Computed values

Li2TaNbO6 (lithium tantalum niobium oxide) (space group #146); DFT-PBE; elastic stiffness c44: 60.61 GPa; Hill-averaged Poisson ratio: 0.248; polycrystalline P-wave velocity: 5.856 km s⁻¹; v_t (polycrystal): 3.392 km s⁻¹; Debye temperature from elastic constants: 506.1 K
In3TeSeS (space group #156); PET-OMat-S (machine-learned potential); elastic stiffness c44: 17.34 GPa
Fe2PtPd (space group P4/mmm); EAM (force field); elastic stiffness c44: 88.93 GPa
InAlPSb (space group #156); PET-MAD-S 1.6 (machine-learned potential); elastic stiffness c44: 22.57 GPa
AgHf2N3 (silver hafnium nitride) (space group #166); PET-OMAD-S (machine-learned potential); elastic stiffness c44: 56.01 GPa; Hill-averaged Poisson ratio: 0.312
ScAlSb2 (space group R3m); PET-OMAD-S (machine-learned potential); elastic stiffness c44: 1.97 GPa; Hill-averaged Poisson ratio: 0.424
RuCo2Ni2 intermetallic (space group #166); MACE-MPA-0 (machine-learned potential); elastic stiffness c44: 101.4 GPa; Hill-averaged Poisson ratio: 0.283
CuAlHf2O6 (copper aluminum hafnium oxide) (space group #146); DFT-PBE; elastic stiffness c44: 56.58 GPa; frequency of the highest optical mode at Γ in the computed cell: 683.2 1/cm; Hill-averaged Poisson ratio: 0.335; polycrystalline P-wave velocity: 5.622 km s⁻¹; v_t (polycrystal): 2.804 km s⁻¹; Debye temperature from elastic constants: 417.5 K
Ge2SnN4 (space group #122); PET-MAD-S 1.6 (machine-learned potential); elastic stiffness c44: 128.8 GPa; frequency of the highest optical mode at Γ in the computed cell: 821.0 1/cm; Hill-averaged Poisson ratio: 0.291; empirically predicted hardness H_V: 12.49 GPa; polycrystalline P-wave velocity: 6.782 km s⁻¹; v_t (polycrystal): 3.683 km s⁻¹
ordered Hf0.5Zr0.5N (space group #123); PET-OMat-S (machine-learned potential); elastic stiffness c44: 102.0 GPa; Hill-averaged Poisson ratio: 0.274; polycrystalline P-wave velocity: 6.374 km s⁻¹; v_t (polycrystal): 3.559 km s⁻¹; Debye temperature from elastic constants: 516.8 K
PbSnSSe (space group R3m); DFT-PBEsol; elastic stiffness c44: 51.23 GPa; Hill-averaged Poisson ratio: 0.264; polycrystalline P-wave velocity: 3.789 km s⁻¹; v_t (polycrystal): 2.147 km s⁻¹; Debye temperature from elastic constants: 240.3 K
YNbN2S (space group #187); PET-OMat-S (machine-learned potential); elastic stiffness c44: 49.56 GPa
Ta5NbN6 (tantalum niobium nitride) (space group #189); PET-OMat-S (machine-learned potential); elastic stiffness c44: 185.2 GPa; Hill-averaged Poisson ratio: 0.263; polycrystalline P-wave velocity: 6.477 km s⁻¹; v_t (polycrystal): 3.675 km s⁻¹; Debye temperature from elastic constants: 537.8 K
W5Mo2 (space group I4/mmm); SevenNet-l3i5 (machine-learned potential); elastic stiffness c44: 69.65 GPa; Hill-averaged Poisson ratio: 0.383
scandium orthoaluminate (space group #161); SevenNet-0 (machine-learned potential); elastic stiffness c44: 95.65 GPa; Hill-averaged Poisson ratio: 0.281; polycrystalline P-wave velocity: 8.850 km s⁻¹; v_t (polycrystal): 4.885 km s⁻¹; Debye temperature from elastic constants: 750.8 K; vs measured: ScAlO3 (perovskite, Pnma): longitudinal speed of sound = 10.08 km/s (isotropic aggregate value), transverse speed of sound = 5.72 km/s (isotropic aggregate value)
lutetium sesquioxide (space group #167); MACE-MPA-0+D3(BJ) (machine-learned potential); elastic stiffness c44: 84.90 GPa; Hill-averaged Poisson ratio: 0.287; polycrystalline P-wave velocity: 5.255 km s⁻¹; v_t (polycrystal): 2.872 km s⁻¹; Debye temperature from elastic constants: 402.1 K; vs measured: Lu2O3 (Ia-3): Poisson's ratio = 0.287 (polycrystal, 95.7% dense, 293 K, sonic resonance); Lu2O3 (Mn2O3 type, Ia-3): longitudinal speed of sound = 5.073 km/s (polycrystal, 293 K, 96% dense, resonance), transverse speed of sound = 2.772 km/s (polycrystal, 293 K, 96% dense, resonance), Debye temperature = 376.1 K (polycrystal, 293 K, from elastic constants, 96% dense)